DFT results

TiTaC2 (R-3m), (11-20) surface, 4.6 Å film by PET-OMat-S (machine-learned potential) -> surface formation energy 3.4 J/m^2
(100) ZrSiTe surface (P4/nmm), thickness t = 9.2 Å by GGA-PBEsol -> surface formation energy 1.6 J/m^2
rhombohedral Bi₂Se₃ (R3̄m), freestanding sheet, 2 monolayers by DFT-LDA -> IP 5.9 eV
ordered W₀.₅Mo₀.₅Se₂ (C2/m), freestanding sheet, 1 monolayer by r2SCAN+D3(BJ) -> E_f -0.6 eV atom⁻¹
InB₂N₃ (Cm) by GGA-PBE -> near-Fermi-level density of states (DOS, window half-width ≈ 0.4 eV) 0.091 states/eV per atom
IrAl (P3m1), Si on the Al site (site 2 of 4), -3% biaxial strain in the (0001) plane, 1/16 doping by PET-OMat-S (machine-learned potential) -> ΔE_sub 0.5 eV
InTe (P63/mmc) by r2SCAN+rVV10 (remark: doubtful: it includes the strain energy of another functional's geometry) -> E_f -0.4 eV atom⁻¹; vs experiment: InTe (I4/mcm): formation enthalpy = -71.2 kJ/mol (298.15 K, direct synthesis in a calorimetric bomb)
FeCl₂ (R3̄m), freestanding sheet, 4 monolayers by DFT-LDA -> WF 5.6 eV